Simulation summary

HSE06@PBE run on PbCsBr3 in I4/mcm, tetragonal finished: calculated Eg (direct) = 2.258 eV
HSE06@PBE run on GaGeTaO6 in P4_2nm, tetragonal, pressurized to 7.5 GPa finished: calculated Eg (direct) = 4.098 eV
GW (G0W0@PBE) run on ZnCd2Se3 in P3m1, trigonal finished: calculated Eg (direct) = 1.369 eV [experiment: ZnCd2Se3 (alloy, P63mc): band gap = 1.99 eV (295 K, photoluminescence)]
PBE0 run on TiGeSiO6 in P2, monoclinic finished: calculated Eg (direct) = 6.857 eV